In experiments on YbTaO4 (C2/c), the volume is 11.89 Å³/atom (diffraction). At the r²SCAN level, YbTaO₄ (C2/c) shows a mean atomic volume of 12 A^3/atom.